Task: estimate the SCAN result for 3C-SiC in F-43m (at 10 GPa).
Answer: hole eff. mass (directional harmonic avg.) 0.488 m₀
As measured, SiC (3C, F-43m) at ambient pressure has a hole mass of 0.45 m_e.

Task: estimate the PBEsol result for cubic sodium antimony hexafluoride in Fm-3m, no. 225 (at 3 GPa) (remark: doubtful).
Answer: hole eff. mass (directional harmonic avg.) 4.227 m₀

Q: What does PBEsol give for rhombohedral Ca3Ga3Sn2GeH3 in R3, no. 146?
A: The hole eff. mass (directional harmonic avg.) is 0.087 m₀, the arithmetic mean of the Voigt and Reuss shear moduli is 35.89 GPa, the Hill Young's modulus EH is 86.86 GPa, the highest Γ-point phonon frequency of the simulation cell is 1238 cm⁻¹, the mixing enthalpy with respect to P3m1 CaGaGeH and P3m1 CaGaSnH is 4.931 meV atom⁻¹ and the νH is 0.210.

Task: estimate the PBEsol result for ScInN2 in P4/mmm.
Answer: hole eff. mass (directional harmonic avg.) 0.506 m₀, arithmetic mean of the Voigt and Reuss shear moduli 121.1 GPa, Hill Young's modulus EH 300.9 GPa, c11 383.7 GPa and c12 82.60 GPa

Q: What does PW91 give for zinc-blende beryllium telluride (+2% uniaxial strain along [111], other dimensions held)?
A: The hole eff. mass (directional harmonic avg.) is 0.289 m₀, the energy relative to the unstrained structure is 3.320 meV atom⁻¹ and the uniaxial tensile stress (negative in compression) is 2.323 GPa.

Task: estimate the PBE result for tetragonal CaZn2O3 in I4/mmm, no. 139 (remark: doubtful).
Answer: hole eff. mass (directional harmonic avg.) 0.975 m₀

Q: What does PBEsol give for tetragonal InAl2As2Sb in I-4m2, no. 119 (on the lattice of GaAl2As2Sb)?
A: The hole eff. mass (directional harmonic avg.) is 0.169 m₀.

Q: What does LDA give for trigonal InAlP2 in P3m1, no. 156?
A: The hole eff. mass (directional harmonic avg.) is 0.292 m₀.

Task: estimate the PBE result for rhombohedral calcium carbodiimide in R-3m, no. 166 (-0.8% biaxial strain in the (0001) plane).
Answer: hole eff. mass (directional harmonic avg.) 0.861 m₀, energy relative to the unstrained structure 0.639 meV atom⁻¹ and ⟨σ∥⟩ (tension positive) -0.873 GPa

Q: What does LAK give for half-Heusler titanium nickel stannide?
A: The hole eff. mass (directional harmonic avg.) is 0.843 m₀.

Q: What does PBEsol give for tetragonal AlBP2 in P-4m2, no. 115 (at 5 GPa)?
A: The hole eff. mass (directional harmonic avg.) is 0.313 m₀.

Task: estimate the PBEsol result for rhombohedral InAlN2 in R-3m, no. 166 (+1.12% shear strain between [1-100] and [0001]) (remark: doubtful).
Answer: hole eff. mass (directional harmonic avg.) 0.685 m₀

Q: What does LDA give for zinc-blende cadmium monosulfide in F-43m, no. 216 (-2.25% biaxial strain in the (111) plane, other dimensions held)?
A: The hole eff. mass (directional harmonic avg.) is 0.292 m₀, the energy relative to the unstrained structure is 12.42 meV atom⁻¹ and the ⟨σ∥⟩ (tension positive) is -3.857 GPa.
As measured, unstrained CdS (wurtzite, P63mc) has a hole mass of 0.8 m_e.

Q: What does PBEsol give for monoclinic Mg6BiAs3 in Cm, no. 8?
A: The hole eff. mass (directional harmonic avg.) is 0.277 m₀, the arithmetic mean of the Voigt and Reuss shear moduli is 19.94 GPa, the Hill Young's modulus EH is 52.61 GPa, the highest Γ-point phonon frequency of the simulation cell is 327.6 cm⁻¹, the mixing enthalpy with respect to P-3m1 Mg3Bi2 and P-3m1 Mg3As2 is 25.29 meV atom⁻¹ and the νH is 0.320.

Task: estimate the PBE result for rock-salt sodium fluoride (-3% uniaxial strain along [110], other dimensions held).
Answer: hole eff. mass (directional harmonic avg.) 2.406 m₀, energy relative to the unstrained structure 2.921 meV atom⁻¹ and uniaxial tensile stress (negative in compression) -2.723 GPa

Task: estimate the PBEsol result for LaOCl in P4/nmm (at 4.5 GPa) (remark: doubtful).
Answer: hole eff. mass (directional harmonic avg.) 1.406 m₀

Q: What does LDA give for monoclinic ScAlN2 in C2/m, no. 12?
A: The hole eff. mass (directional harmonic avg.) is 0.480 m₀, the arithmetic mean of the Voigt and Reuss shear moduli is 85.47 GPa, the Hill Young's modulus EH is 223.8 GPa, the highest Γ-point phonon frequency of the simulation cell is 714.1 cm⁻¹, the νH is 0.309 and the longitudinal sound velocity vl (polycrystalline) is 9.146 km s⁻¹.

Task: estimate the LDA result for tetragonal ScGaAlN3 in I4mm, no. 107 (+3% shear strain between [110] and [001]).
Answer: hole eff. mass (directional harmonic avg.) 0.334 m₀

Q: What does PBE give for zinc-blende magnesium telluride?
A: The hole eff. mass (directional harmonic avg.) is 0.417 m₀.

Task: estimate the PBE+D3(BJ) result for T2-MgAl2C2 in P-3m1, no. 164 (+1.6% biaxial strain in the (11-20) plane, other dimensions held) (remark: doubtful).
Answer: hole eff. mass (directional harmonic avg.) 0.626 m₀

Task: estimate the PBEsol result for fluorite CdF2 in Fm-3m.
Answer: hole eff. mass (directional harmonic avg.) 2.744 m₀, arithmetic mean of the Voigt and Reuss shear moduli 31.70 GPa, Hill Young's modulus EH 86.75 GPa, c11 182.2 GPa and c12 73.41 GPa
In experiments on it, the shear modulus is 33 GPa, the C11 is 182.7 GPa (fluorite, single crystal, 300 K, ultrasonic) and the C12 is 67 GPa (cubic).

Task: estimate the PBEsol result for tetragonal CaZnSbF in P4/nmm, no. 129 (remark: doubtful: the gap is so narrow that the bands may be inverted).
Answer: hole eff. mass (directional harmonic avg.) 0.368 m₀

Task: estimate the r²SCAN+D4 result for B2PSb in R3m (+1.5% uniaxial strain along [0001]).
Answer: hole eff. mass (directional harmonic avg.) 0.244 m₀, energy relative to the unstrained structure 3.187 meV atom⁻¹ and uniaxial tensile stress (negative in compression) 4.684 GPa

Q: What does TPSS give for HgF2 in Fm-3m (at 1.5 GPa)?
A: The hole eff. mass (directional harmonic avg.) is 2.437 m₀.

Task: estimate the r2SCAN result for tetragonal GaAlP2 in P-4m2, no. 115 (+2.4% biaxial strain in the (110) plane).
Answer: hole eff. mass (directional harmonic avg.) 0.279 m₀, energy relative to the unstrained structure 9.961 meV atom⁻¹ and ⟨σ∥⟩ (tension positive) 3.276 GPa

Q: What does PBE+D3(BJ) give for wurtzite zinc monoxide (at 2 GPa)?
A: The hole eff. mass (directional harmonic avg.) is 0.445 m₀.
When ZnO (wurtzite, P63mc) at ambient pressure is measured, the hole mass is 0.59 m_e (single value).

Task: estimate the WC result for trigonal HfSiC2 in P3m1, no. 156.
Answer: hole eff. mass (directional harmonic avg.) 0.890 m₀

Q: What does MS2 give for ScCl3 in Pm-3m (remark: doubtful)?
A: The hole eff. mass (directional harmonic avg.) is 1.712 m₀.

Task: estimate the revPBE+D3(BJ) result for rock-salt calcium monoselenide.
Answer: hole eff. mass (directional harmonic avg.) 0.396 m₀

Q: What does PBEsol give for argutite (germanium(IV) oxide)?
A: The hole eff. mass (directional harmonic avg.) is 1.262 m₀, the arithmetic mean of the Voigt and Reuss shear moduli is 133.4 GPa, the Hill Young's modulus EH is 335.5 GPa, the c11 is 296.0 GPa and the c12 is 172.2 GPa.
When it is measured, the shear modulus is 150.9 GPa (rutile, 293 K, Hill average of single-crystal elastic constants, ultrasonic pulse), the Young's modulus is 378 GPa (tetragonal, isotropic average), the C11 is 337.2 GPa (rutile structure, 298 K) and the C12 is 188.2 GPa (single crystal, ultrasonics).

Task: estimate the PBE result for LaYO3 in P3m1 (at 1.5 GPa).
Answer: hole eff. mass (directional harmonic avg.) 1.113 m₀

Q: What does PBEsol give for hexagonal lanthanum sesquioxide (-1.2% uniaxial strain along [0001]) (remark: doubtful)?
A: The hole eff. mass (directional harmonic avg.) is 1.798 m₀.